BaPt3 [R-3m] (-3% uniaxial strain along [11-20]) was studied in HSE06, where its minimum optical phonon frequency ω_min at the Γ point (imaginary modes negative) equals 24.25 cm^-1.
As measured, NaAlSi (P4/nmm) has a band gap of 0 eV (a metal, no gap). Within r2SCAN+D3(BJ), sodium aluminum silicide (NaAlSi) [P6₃/mmc] is found to have a computed band-gap energy of 0.6 eV.
Within PET-OMat-S+D3(BJ) (machine-learned potential), indium lead bromide (In₂PbBr₆) [R3] is found to have an incompressibility of 9 GPa.
Ti2NbAl9 [P-3m1] was studied in PBEsol, where its average volume per atom equals 15 Å³/atom.